Computed values

[DFT (r2SCAN)] Ca3Ga5 (Cmcm): E_f = -0.6 eV atom⁻¹
[DFT (r2SCAN)] MgBe4S5 (C2): static dielectric constant ε_0 = 7
[DFT (r2SCAN)] DyMgPb (I4/mmm): E_f = -0.6 eV atom⁻¹
[DFT (r2SCAN)] MgMoN2 (P63/mmc): E_f = -1.1 eV atom⁻¹
[r²SCAN+rVV10] NaMoO3(OH)·H2O (P2_1): V/N = 10 Å³ per atom
[DFT (r2SCAN)] Al7Si2N9 (Pnma): magnetization M = 0.0 μ_B/atom
[hybrid DFT (HSE06)] AgHgVO4 (C2): calculated smallest valence-to-conduction band separation at the same k-point = 3.22 eV
[DFT (r2SCAN)] Al3PS3 (Pmm2): smallest direct gap of the r2SCAN band structure underlying the model = 2.07 eV
[vdW-DF3-opt2] monoclinic ZrO2 (P21/c): magnetization M = 0.0 μ_B/atom
[hybrid DFT (HSE06)] CsScMo2O8 (P-3m1): calculated band gap = 5.2 eV
[DFT (r2SCAN)] KY(TeO3)2 (Pnma): ρ = 4.52 g/cm3, formation energy with respect to competing phases = -27 meV/atom, atomization energy per atom = 4.69 eV atom⁻¹
[DFT (r2SCAN)] C14 HfOs2: solar absorptance α_s (flat surface) = 35 %, −ε′/ε″ (450 nm) = 0.25, R at 450 nm = 60 %, polarization-dependent reflectance difference (450 nm) = 3 points
[Boltzmann equation in PET-MAD, on a structure that the potential relaxed and DFT didn't] trirutile-type Bi2MgO6, temperature: 300: relative weight of the Wigner coherence term in κ_lat at 300 K (BTE with an ML interatomic potential) = 2 %, Γ_4ph/Γ_total of heat-carrying modes (300 K, BTE, ML potential) = 6 %, Λ at κ_cum/κ_L = 0.5 (MLP-based phonon BTE, 300 K) = 69.7 nm
[DFT (r2SCAN)] rhombohedral perovskite CsGeCl3: ρ = 3.20 g/cm3, formation energy with respect to competing phases = -25 meV/atom, atomization energy per atom = 3.23 eV atom⁻¹ [observed: CsGeCl3 (hexagonal): density = 3.15 g/cm³ (298 K)]
[DFT (PBEsol)] Zr7Zn (Fmm2): phonon-limited electrical resistivity at 300 K in the lowest-resistivity direction = 132.61 μΩ-cm, ratio of the resistivity along the least conductive direction to that along the most conductive = 1.23, phonon contribution to the electrical resistivity at 77 K (Ziman formula) = 28.37 μΩ-cm, phonon-limited TCR at 300 K = 0.35 % per K, Drude relaxation time at 300 K = 4.2 fs, plasma frequency (PBEsol) = 2.80 eV
[r²SCAN, from the Fermi surface] Sr2OsN3 (Immm): mean plasma frequency = 3.21 eV
[DFT (r2SCAN)] Hf2Ta5In (P4/mmm): E_f = -0.1 eV atom⁻¹
[DFT (PBE)] Pb2Bi2O4S (C2/m): E_f = -1.0 eV atom⁻¹
[DFT (r2SCAN)] MgPoF6 (R-3): phonon-renormalised electron mass (Fröhlich polaron) = 4.308 mₑ, electron Fröhlich coupling constant α = 4.88, electron Fröhlich polaron binding energy E_pol = 294.7 meV, dimensionless Fröhlich parameter α (holes) = 13.95, mean longitudinal optical phonon energy ħω_LO = 56 meV, optical dielectric constant entering the Fröhlich polaron model = 2.34
[DFT (r2SCAN)] Li3Pd (Fm-3m): magnetization M = 0.0 μ_B/atom
[hybrid DFT (HSE06)] BaMg(CO3)2 (R-3): calculated smallest valence-to-conduction band separation at the same k-point = 6.27 eV
[DFT (PBEsol)] Ti4MoC4N (R-3m): full-QHA α_V/3 at 300 K (PBEsol) = 6.6 ppm/K, absolute value of the thermal pressure coefficient at 300 K (PBEsol) = 5.52 MPa/K
[DFT (r2SCAN)] Zr2Pt (I4/mcm): E_f = -0.8 eV atom⁻¹
[DFT (r2SCAN)] Li2Sb (P-62c): V/N = 20 Å³ per atom [observed: volume = 19.83 Å³/atom (diffraction)]